Hf1 Se6 Ti1 Zr1 [P312], two-dimensional structure, 1-layer-thick film by DFT (LDA) (remark: doubtful: it includes the strain energy of another functional's geometry) -> enthalpy of formation -1.2 eV atom⁻¹
C1 N3 Ti8 [Cmmm] by PET-OMat-S (machine-learned potential) -> enthalpy of formation -1.2 eV atom⁻¹
Fe1 Ni1 S4 [P2/m] by MACE-MPA-0 (machine-learned potential) -> enthalpy of formation -0.4 eV atom⁻¹
ScTaO4 [P21] by DFT (r2SCAN) (remark: doubtful: it includes the strain energy of another functional's geometry) -> enthalpy of formation -3.5 eV atom⁻¹
Ag1 Au1 Ba2 Bi2 [P-6m2] by SevenNet-0 (machine-learned potential) -> enthalpy of formation -0.8 eV atom⁻¹
C3 Nb1 Si2 [P3m1] by DFT-PBEsol -> enthalpy of formation 0.0 eV atom⁻¹
O3 Rb2 Sn2 [R-3m] by MACE-MPA-0+D3(BJ) (machine-learned potential) -> enthalpy of formation -1.6 eV atom⁻¹
Mo1 S3 Se1 W1 [Cm], two-dimensional structure, 1-layer-thick film by PET-MAD-S 1.6+D3(BJ) (machine-learned potential) -> enthalpy of formation -0.9 eV atom⁻¹
vanadium aluminum carbide MAX phase by DFT-PBEsol -> enthalpy of formation -0.6 eV atom⁻¹; vs experiment: formation enthalpy = -188 kJ/mol (give or take 0.037, at 298 K, from a reaction's equilibrium temperature)
In3GaAlSb5 [Pm] by PET-OMAD-S (machine-learned potential) -> enthalpy of formation -0.1 eV atom⁻¹
cesium bismuth molybdate [P-3m1] by DFT (LDA) -> enthalpy of formation -2.2 eV atom⁻¹
spinel magnesium thioaluminate by DFT-PBEsol -> enthalpy of formation -1.2 eV atom⁻¹
Hf1 N12 Nb6 Ta4 Zr1 [Cm] by rev-vdW-DF2 (remark: doubtful: it includes the strain energy of another functional's geometry) -> enthalpy of formation -1.5 eV atom⁻¹
Ga1 O3 Y1 [R3c] by DFT (r2SCAN) -> enthalpy of formation -3.0 eV atom⁻¹
Ga8 N7 P1 [Fm-3m] by DFT (LDA) (remark: doubtful: it includes the strain energy of another functional's geometry) -> enthalpy of formation -0.1 eV atom⁻¹
N1 Nb1 Ta1 [P3m1] by PET-MAD-S 1.6 (machine-learned potential) -> enthalpy of formation -0.9 eV atom⁻¹
Al1 Ga4 P8 Sc3 [Fmm2] by PET-MAD-S 1.6 (machine-learned potential) -> enthalpy of formation -0.7 eV atom⁻¹
Cd1 Mn1 S2 [Pmn21] by SevenNet-l3i5 (machine-learned potential) -> enthalpy of formation -0.6 eV atom⁻¹
ordered AlSb0.8As0.2 [I-4] by DFT (r2SCAN) (remark: doubtful: it includes the strain energy of another functional's geometry) -> enthalpy of formation -0.3 eV atom⁻¹
C2 Ga1 V1 [R3m] by PET-OMat-S (machine-learned potential) -> enthalpy of formation 0.4 eV atom⁻¹
B2 cesium iodide by DFT (r2SCAN) (remark: doubtful: it includes the strain energy of another functional's geometry) -> enthalpy of formation -1.9 eV atom⁻¹; vs experiment: formation enthalpy = -337 kJ/mol (298 K)
chromium tantalate [I41md] by DFT-PBE (remark: doubtful: it includes the strain energy of another functional's geometry) -> enthalpy of formation -2.6 eV atom⁻¹
N8 Sc7 Y1 [R-3m] by DFT-PBE -> enthalpy of formation -1.9 eV atom⁻¹
Bi1 Sb1 Se1 Te2 [Cm] by DFT-PBEsol -> enthalpy of formation -0.2 eV atom⁻¹
S8 Sn3 V1 [P-3m1], two-dimensional structure, 1-layer-thick film by DFT (LDA) (remark: doubtful: it includes the strain energy of another functional's geometry) -> enthalpy of formation -0.5 eV atom⁻¹
Cs1 K1 Te3 [Cmc21] by PET-OMat-S (machine-learned potential) -> enthalpy of formation -0.7 eV atom⁻¹
ordered Sc0.5In0.5N [R-3m] by DFT-PBEsol -> enthalpy of formation -1.0 eV atom⁻¹
ordered NbAl2.5Ga0.5 [C222] by MACE-MPA-0 (machine-learned potential) -> enthalpy of formation -0.4 eV atom⁻¹
zirconium ruthenium phosphide [Pnma] by DFT-PBE (remark: doubtful: it includes the strain energy of another functional's geometry) -> enthalpy of formation -1.1 eV atom⁻¹
ZrPbSi3Ge5 [Imm2] by DFT-PBE (remark: doubtful: it includes the strain energy of another functional's geometry) -> enthalpy of formation 0.2 eV atom⁻¹
C1 Hf2 N1 [R-3m] by PET-OMAD-S (machine-learned potential) -> enthalpy of formation -1.6 eV atom⁻¹
C1 La1 Lu1 O1 [R3m] by MACE-MPA-0 (machine-learned potential) -> enthalpy of formation -1.7 eV atom⁻¹